Crystal  Space group  Theory  Result  experiment
HfTi2 intermetallic  P-62m, No. 189  r2SCAN  electric field gradient V_zz at Hf 12.3 ×10²¹ V/m²; quadrupole asymmetry parameter for hafnium 0.00; magnitude of C_Q(Hf) 1000 MHz; highest Hf NQR frequency 214 MHz  -
platinum aluminum germanide PtAl6Ge2  P-62m, No. 189  r2SCAN  volume 16.8 Å³/atom  -
NbNi6Zn5 intermetallic  P2/m, No. 10  r2SCAN  incompressibility 174 GPa  -
K2ZnSiTe4  I-42m, No. 121  r2SCAN+rVV10  in-plane (ab) electron effective mass 0.35 m_e; c-axis electron effective mass 0.33 m_e  -
RuCuAl2  Cmme  r2SCAN  orbital-resolved DOS at E_F for Ru 4d (eV⁻¹ per Ru atom) 1.15; orbital-resolved DOS at E_F for Cu 3d (eV⁻¹ per Cu atom) 0.098; orbital-resolved DOS at E_F for Al 3p (eV⁻¹ per Al atom) 0.22  -
BiCd2FeO6  P21/c  r2SCAN  Weiss temperature -279 K  -
barium sulfide BaS2  C2/c, No. 15  GW (G0W0@r2SCAN)  computed E_g^dir 3.54 eV; quasiparticle renormalization factor Z at the VBM 0.77; Z_CBM 0.78; computed electronic band gap E_g with SOC included 3.51 eV; computed E_g^dir (with SOC) 3.54 eV  BaS2 (C2/c): optical gap = 2.7 eV (give or take 0.1, taken as an indirect gap, at room temperature, from a Tauc plot of transmittance, on a polycrystalline film)
Tl2Zr3OF12  R-3m, No. 166  r2SCAN  effective mass of holes in the a–b plane 2.6 m_e  -
KTl(CN)4  I41/a, No. 88  r2SCAN  avg. Bader charge (K) 0.91 e; avg. Bader charge (Tl) 1.32 e; avg. Bader charge (C) 0.82 e; avg. Bader charge (N) -1.38 e  -
Ba2PtBi6 intermetallic  P-3m1, No. 164  r2SCAN+rVV10  imaginary dielectric function ε_2 (interband only) at 3 eV 11; imaginary dielectric function ε_2 (interband only) at 5 eV 6.7  -
Rb2PbNp2Se6  C2/m  r2SCAN+rVV10  Bader volume averaged over Rb sites 29.5 Å^3; Bader volume averaged over Pb sites 26.3 Å^3; Bader volume averaged over Np sites 20.5 Å^3; Bader volume averaged over Se sites 38.4 Å^3  -
PdP2S6  C2, No. 5  r2SCAN+rVV10  stiffness coefficient c44 5.4 GPa; stiffness coefficient c55 7.9 GPa; stiffness coefficient c66 36.1 GPa; stiffness coefficient c15 -0.4 GPa; stiffness coefficient c25 -0.6 GPa; stiffness coefficient c35 0.1 GPa  -